Calculations on ordered GaTe0.5Se0.5 (space group R3m, No. 160) (+2% biaxial strain in the (0001) plane) with LDA (remark: without LO-TO splitting) yield a highest phonon wavenumber at q = 0 (without LO–TO splitting) of 294 cm-1.

With PBE+U, we obtain for ordered Ba0.5Ca0.5TiO3 (space group I-42m, No. 121) (remark: without LO-TO splitting) a highest phonon wavenumber at q = 0 (without LO–TO splitting) of 755 cm-1.

With PBEsol, we obtain for Mg2Ni3O8 (space group P63mc, No. 186) (remark: without LO-TO splitting) a highest phonon wavenumber at q = 0 (without LO–TO splitting) of 726 cm-1.

With SevenNet-0+D3(BJ) (machine-learned potential), we obtain for 1T-SnSe2 (space group P-3m1) (-3% biaxial strain in the (0001) plane) (remark: without LO-TO splitting) a highest phonon wavenumber at q = 0 (without LO–TO splitting) of 207 cm-1.

With LDA, we obtain for SnSi3C4 (space group P-43m) (-0.8% uniaxial strain along [111]) (remark: without LO-TO splitting) a highest phonon wavenumber at q = 0 (without LO–TO splitting) of 806 cm-1.

With SevenNet-l3i5 (machine-learned potential), we obtain for InAlPAs (space group R3m) (remark: without LO-TO splitting) a highest phonon wavenumber at q = 0 (without LO–TO splitting) of 358 cm-1.

Calculations on rutile titanium dioxide (space group P42/mnm, No. 136) with PBEsol (remark: without LO-TO splitting) yield a highest phonon wavenumber at q = 0 (without LO–TO splitting) of 794 cm-1. When it is measured, the highest zone-centre phonon is 24.78 THz, or 826.6 cm⁻¹ (rutile, B2g mode, Raman scattering).

With r²SCAN, we obtain for CsCl-type AuCd (remark: without LO-TO splitting) a highest phonon wavenumber at q = 0 (without LO–TO splitting) of 114 cm-1.

Calculations on Ba2ZrSnO6 (space group Fm-3m, No. 225) (+3.6% shear strain between [001] and [110]) with PBEsol (remark: without LO-TO splitting) yield a highest phonon wavenumber at q = 0 (without LO–TO splitting) of 770 cm-1.

Calculations on tetragonal barium peroxide (+0.8% biaxial strain in the (100) plane) with PBEsol (remark: without LO-TO splitting) yield a highest phonon wavenumber at q = 0 (without LO–TO splitting) of 914 cm-1. When unstrained BaO2 (I4/mmm) is measured, the highest zone-centre phonon is 843 cm⁻¹ (powder, Raman).

With PBE, we obtain for alpha-cristobalite silica (remark: without LO-TO splitting) a highest phonon wavenumber at q = 0 (without LO–TO splitting) of 1129 cm-1. Experiment gives it a highest zone-centre phonon of 1196 cm⁻¹ (powder, infrared spectroscopy).

With PET-MAD-S 1.6 (machine-learned potential), we obtain for B3NPAs (space group P3m1, No. 156) (remark: without LO-TO splitting) a highest phonon wavenumber at q = 0 (without LO–TO splitting) of 1012 cm-1.

With PBE, we obtain for WC-type niobium nitride (-0.75% biaxial strain in the (11-20) plane) (remark: without LO-TO splitting) a highest phonon wavenumber at q = 0 (without LO–TO splitting) of 538 cm-1.

Calculations on YSc2AlN4 (space group P2/m, No. 10) with LDA (remark: without LO-TO splitting) yield a highest phonon wavenumber at q = 0 (without LO–TO splitting) of 702 cm-1.

With MACE-MPA-0 (machine-learned potential), we obtain for SrCaZrMnO6 (space group Pmmm, No. 47) (remark: without LO-TO splitting) a highest phonon wavenumber at q = 0 (without LO–TO splitting) of 777 cm-1.

With SevenNet-0 (machine-learned potential), we obtain for TeSnO4 (space group Cmmm) (remark: without LO-TO splitting) a highest phonon wavenumber at q = 0 (without LO–TO splitting) of 649 cm-1.